WC gives a neutral Al-on-Ni antisite (9-fold site) in YNiAl [P-62m] (27-atom cell) a DOS near EF (about ±0.4 eV) of 0.683 states/eV per atom.

r2SCAN meta-GGA predicts that a (10-10)-oriented surface of trigonal PdNi2 intermetallic [P-3m1, trigonal] (thickness t = 9.1 Å) has an E_vac − EF of 4.68 eV.

HSEsol predicts that ZnCr2O4 [I41/amd] has a calculated maximum gap around the Fermi energy of 4.082 eV, a calculated energy gap between occupied and unoccupied states of 4.082 eV and a maximum local spin moment of 2.453 Bohr magnetons.

PET-OMat-S (machine-learned potential) gives the (11-20) surface of Zn4S3Se [P3m1] (7.7 Å film) an E_surf of 0.33 J m⁻².

DFT (PBEsol) predicts that a (100)-oriented surface of tetragonal gallium telluride Ga2Te5 [I4/m, tetragonal] (thickness t = 11.8 Å) has an E_surf of 0.25 J m⁻².

DFT (PBE) gives NaLiPtH4 [I-4m2] an electron effective mass m* of 0.55 m₀.

MACE-MPA-0+D3(BJ) (machine-learned potential) predicts that a Ge substitutional on Ga (GeGa) (site 2 of 2) in triclinic indium gallium selenide In2GaSe3 [P1, triclinic] (sublattice concentration 1/6) has an energy of substitution of 0.86 eV.

rigid-ion Morse (force field) predicts that ilmenite-type ZnSiO3 [R-3] has an average volume per atom of 9.1 Å³ per atom. Experiment gives ZnSiO3 (C2/c) a volume of 11.05 Å³/atom (diffraction).